Calculated properties

Crystal	Symmetry	System	Method	Remark	Result	experimental value
LaCu3SeS2	Pnma, no. 62	-	HSE06+D3	-	ΔHf -1.1 eV atom⁻¹	-
GaAl2GeSiAs3	R3m, no. 160	-	r2SCAN	-	Young's modulus of elasticity 120 GPa	-
KLaTi2Bi2O2	P4/nmm, no. 129	-	r2SCAN+rVV10	-	shear modulus μ 29 GPa; Young's modulus of elasticity 72 GPa	-
alpha-scandium oxide hydroxide	-	-	r2SCAN+rVV10	-	atomic volume 10 Å³/atom	-
CdRh2S4	Fd-3m, no. 227	interstitial H	the study of a defect (r2SCAN, against HSE06's band edges)	-	defect formation energy E_f (EF at midgap, most favorable chemical potentials) 1.64 eV; defect formation energy of interstitial hydrogen in the +1 charge state for EF at the top of the valence band 0.67 eV	-
KCuHfSe3	Cmcm	-	HSE06	-	calculated direct gap Eg^dir 1.18 eV; calculated band-gap energy (incl. SOC) 1.10 eV	KCuHfSe3 (P21/m): band gap = 1.3 eV (powder, diffuse reflectance)
dilanthanum triselenide	Pnma, no. 62	interstitial H	r2SCAN, against HSE06's band edges	-	donor level below the CBM 0.45 eV; acceptor transition level relative to the valence band maximum 0.89 eV; depth of the deepest CTL from the closest band edge 0.45 eV; defect formation energy of interstitial hydrogen in the +1 charge state for EF at the top of the valence band 0.44 eV	-
Sr7Sn23Sb2O32	P1	(001) surface	r2SCAN	may be polar	surface energy σ 0.5 J/m²	-
IrSn2	Cmce, no. 64	(111) slab	r2SCAN	-	E_vac − EF 4.4 eV	-
PdGaSn	F-43m, no. 216	-	r2SCAN	-	shear modulus μ 24 GPa; Young's modulus of elasticity 67 GPa	-
CaLa2Sb2Te3	P4/nmm, no. 129	-	r2SCAN+rVV10	-	magnetization M 0.0 μB/atom	-
β-indium(II) selenide	-	-	the study of doping limits (r2SCAN+rVV10, against HSE06's band edges)	-	p-type pinning level E_pin − E_VBM -0.32 eV; n-type doping limit below the conduction band minimum -0.81 eV	-
BeSi4O9	C2	-	HSEsol	-	atomic volume 12 Å³/atom	-
Pr2AlO3N	I4mm, no. 107	-	r2SCAN	-	D_calc 6.97 g cm⁻³; energy relative to competing phases 15 meV per atom	-
Ru2PtGa4	I4/mmm, no. 139	(105) slab	r2SCAN	-	E_vac − EF 4.7 eV	-
Co2Cr3O12	Ia-3d	no spin	r2SCAN	-	calculated energy band gap 1.0 eV	-
Rh15Pt8Sn5	R-3m, no. 166	-	r2SCAN	-	calculated energy band gap 0.0 eV	-
PdSe2O5	C2/c	-	r2SCAN+rVV10	-	magnetization M 0.0 μB/atom	-
Sr2C2O	Pnma, no. 62	-	r2SCAN	-	shear modulus μ 15 GPa; Young's modulus of elasticity 42 GPa	-
Fe3PdN	Pm-3m	-	r2SCAN	-	magnetization M 1.8 μB/atom	-
Zn4Ga7O4N7HF	Pmn21, no. 31	-	HSE06+D3	-	calculated energy band gap 2.5 eV	-
Sc6Hf2WC8	P-31m, no. 162	interstitial He	r2SCAN	in a cell of 17 atoms	E_bind (single He interstitial) -0.51 eV; ΔV on adding one He atom 1.0 Å^3	-
tantalum disulphide	P63/mmc, no. 194	(0001) slab	r2SCAN	-	surface energy σ 0.0 J/m²	-
Ba2NiPtO6	R-3m, no. 166	-	r2SCAN+U	the magnetic order is undecided	magnetization M 0.0 μB/atom	-
SrLaInSeS3	Pnma, no. 62	-	HSE06	-	calculated direct gap Eg^dir 2.46 eV	-
CsAc2CuTeSe3	Cmcm, no. 63	neutral Te-site vacancy, tellurium-rich environment	r2SCAN+rVV10	-	formation enthalpy 4.6 eV	-
Ca23GeSb8(BO3)8	P3, no. 143	(01-11) slab	r2SCAN	-	surface energy σ 0.9 J/m²	-
Ni3Ge2Si	P21/c, no. 14	-	r2SCAN	-	ΔHf -0.3 eV atom⁻¹	-
CsK6Lu7Hf5O24	C2/m, no. 12	-	r2SCAN	-	D_calc 6.38 g cm⁻³; E_coh per atom 6.42 eV atom⁻¹	-
CsNaLiGaAs2	Pbcm, no. 57	-	r2SCAN	-	compression modulus 21 GPa	-
AcFe9Si4	P63/mmc, no. 194	-	r2SCAN	-	shear modulus μ 39 GPa; Young's modulus of elasticity 106 GPa	-
Ca8PbCu7F32	P2, no. 3	-	r2SCAN+U	the magnetic order is undecided	magnetization M 0.1 μB/atom	-